First-principles data

optB86b-vdW run on rutile-type IrO₂(100), d_slab = 4.5 Å finished: E_vac − EF = 6.17 eV
vdW-DF-cx run on NbW2 (Fmmm), (100) surface, 4.8 Å film (remark: doubtful: it includes the strain energy of another functional's geometry) finished: surface energy γ = 3.85 J m-2
MACE-MPA-0 (machine-learned potential) run on Al₈N₂As₄SbP (Fmm2, orthorhombic) finished: Voigt–Reuss–Hill shear modulus = 30.33 GPa, Hill-averaged Young's modulus = 81.87 GPa, maximum zone-centre vibrational frequency of the computational cell = 440.1 1/cm, enthalpy of mixing ΔH_mix from the Pmm2 end members Al₄NAs₂Sb and Al₄NAs₂P = 21.24 meV per atom, Hill-averaged Poisson ratio = 0.349, HV (empirical estimate) = 4.580 GPa
r²SCAN+rVV10 run on BiSbSe₂Te (P2/m, monoclinic), nanosheet, 2-layer slab finished: calculated Eg^dir = 0.749 eV; vs measured: bulk BiSbSe2Te (tetradymite solid solution, R-3m): band gap = 0.3 eV (77 K, scanning tunneling spectroscopy)
SevenNet-l3i5 (machine-learned potential) run on Ti₂TaVO₈ (P1, triclinic) finished: mean atomic volume = 11.2 Å3/atom
PET-MAD-S 1.6 (machine-learned potential) run on Al₂Ga₄P₃As₃ (P1, triclinic) finished: Voigt–Reuss–Hill shear modulus = 43.71 GPa, Hill-averaged Young's modulus = 109.0 GPa, maximum zone-centre vibrational frequency of the computational cell = 410.3 1/cm, enthalpy of mixing ΔH_mix from the R3m end members Al₂PAs and Ga₂PAs = 1.687 meV per atom, Hill-averaged Poisson ratio = 0.247, HV (empirical estimate) = 6.601 GPa
LDA run on GaSb (I-4m2), (100) surface, 16.3 Å film (remark: doubtful: it includes the strain energy of another functional's geometry) finished: surface energy γ = 0.55 J m-2
PBEsol run on IrCo₂Pt(100) (I4̄m2, tetragonal), d_slab = 3.7 Å (remark: doubtful) finished: magnetic moment per atom = 1.19 μB/atom
r2SCAN run on Ge2SiC3 (Cm), neutral Si-on-C antisite (site 3 of 3), 36-atom cell, from the pure elements finished: formation enthalpy = 0.84 eV
SCAN run on CuCrS2 (R3m), Br substituting for S (6-fold site), 1 in 14 finished: net magnetic moment of the simulation cell (spin only) = 21.98 μB, max. atomic spin moment ms = 3.115 μB
r2SCAN run on BaMn2As2 (I4/mmm), Sr substituting for Ba, 1 in 5 finished: DOS within ~0.4 eV of EF = 0.079 states/eV per atom, net magnetic moment of the simulation cell (spin only) = 0.000 μB, max. atomic spin moment ms = 3.791 μB
LDA run on romarchite (SnO), nanosheet, 2-layer slab finished: ionisation energy = 4.77 eV; vs measured: SnO (P4/nmm): ionisation energy = 4.65 eV (film, p-type, measured in air, photoelectron spectroscopy in air)
WC run on MoReS₄, point defect Bi_{Re} in a sheet, doped with 16.7% bismuth, biaxially strained in-plane by +1.6% finished: DOS within ~0.4 eV of EF = 0.274 states/eV per atom
r²SCAN+D3(BJ) run on Zn₂SSe(112̄0) (P3m1, trigonal), d_slab = 7.8 Å finished: ionisation energy = 6.27 eV
HSE03 run on InAlAsSb(112̄0) (R3m, rhombohedral), d_slab = 8.8 Å finished: ionisation energy = 5.23 eV
PBEsol run on Sn₅Si₇ (P1, triclinic), point defect Cuᵢ×, 24-site supercell finished: maximum host-atom displacement = 0.946 Å
MACE-MPA-0 (machine-learned potential) run on Ga₂Al₃As₄Sb(112̄0) (R3m, rhombohedral), d_slab = 6.1 Å finished: surface energy γ = 0.56 J m-2
LDA run on InAlO₃(112̄0) (R3c, rhombohedral), d_slab = 5.1 Å finished: avg. NN distance rNN = 1.897 Å, slab thickness between the outermost nuclei = 4.298 Å, minimum atomic pair distance r_min = 1.820 Å
r2SCAN run on Fe(111) (Fm3̄m, cubic), d_slab = 11.8 Å (remark: doubtful) finished: E_vac − EF = 5.21 eV; vs measured: Fe (bcc, Im-3m): work function = 4.81 eV (single crystal, (111) face, photoemission)
PBEsol run on Ni₃RuAl₄ (Im3̄m, cubic) finished: E_form = -0.68 eV per atom
r²SCAN+D3(BJ) run on Al₂CS(112̄0) (R3m, rhombohedral), d_slab = 10.4 Å (remark: doubtful: it includes the strain energy of another functional's geometry) finished: surface energy γ = 1.46 J m-2
r²SCAN+rVV10 run on WMoSi₄ (Cmmm, orthorhombic) (remark: doubtful: it includes the strain energy of another functional's geometry) finished: E_form = -0.41 eV per atom
PBEsol run on RuCoCuAl3 (Amm2), (010) surface, 6.2 Å film finished: DOS within ~0.2 eV of EF = 0.639 states/eV per atom, electron spin polarization in an energy window around EF = 0.62 %
PBEsol run on Li₂TaSbO₆ (R3, rhombohedral), point defect Vac_{Sb}×, 40-site supercell finished: mean radial displacement of the defect's first coordination shell (positive outward) = 0.238 Å, maximum host-atom displacement = 0.667 Å